At the PBEsol level, LiGaS2 [P-3m1, No. 164] (+3% biaxial strain parallel to (0001)) shows a calculated band gap of 1.51 eV. Measurements on unstrained LiGaS2 (Pna21) find a band gap of 3.93 eV (300 K, optical absorption).

At the HSE06@PBE level, Rb2TeI6 [Fm-3m] (on the lattice of Cs2TeI6) shows a calculated band gap of 1.95 eV. When unstrained Rb2TeI6 (P4/mnc) is measured, the optical gap is 1.43 eV (optical).

At the PBEsol level, ZrTaNb2N4 [P-6m2, No. 187] shows a calculated band gap of 0.00 eV.

According to HSE06@PBE, ZrSiC2 [R3m, No. 160] (uniaxially strained by +0.75% along [0001]) has a calculated band gap of 1.80 eV.